{"compound": "Mg3ZnO4", "space_group": "Pm-3m", "method": "PBEsol", "computed bandgap energy [eV]": 2.1}
{"compound": "Pb2NiZn7O10", "space_group": "P3m1", "method": "r²SCAN", "highest spin magnetic moment among all atomic sites [Bohr magnetons]": 1.630}
{"compound": "h-BN", "space_group": "P63/mmc", "system": "-1% uniaxial strain along [11-20]", "method": "rev-vdW-DF2", "V/N [A^3/atom]": 9, "expt.": "unstrained BN (P63/mmc): volume = 9.04 Å³/atom (diffraction)"}
{"compound": "K6Cl5I", "space_group": "Cmmm, No. 65", "method": "PET-OMAD-S (machine-learned potential)", "V/N [A^3/atom]": 33}